Calculated properties

## CuAl2-type Cr2B, -2% biaxial strain parallel to (001)
r2SCAN results
volume: 9 Å³/atom
expt.: unstrained Cr2B (I4/mcm): volume = 9.67 Å³/atom (diffraction)

## CSi4 (Imm2)
GFN1-xTB (tight binding) results
volume: 17 Å³/atom

## Ti5Nb (Amm2), -2% uniaxial strain along [001]
PBEsol results
volume: 17 Å³/atom

## Ba2CdF6 (I4/mmm)
r2SCAN results
volume: 17 Å³/atom

## YbFe2O4 (C2/m)
PBEsol results
volume: 12 Å³/atom
expt.: YbFe2O4 (R-3m): volume = 12.33 Å³/atom (diffraction)

## Fe2PtPd3Ir2 (Pmmm)
PBEsol results
volume: 14 Å³/atom

## NbS2 (R-3m)
HSE06+D3(BJ) results
volume: 18 Å³/atom

## Fe3GeTe2 (P63/mmc)
rVV10 results
volume: 20 Å³/atom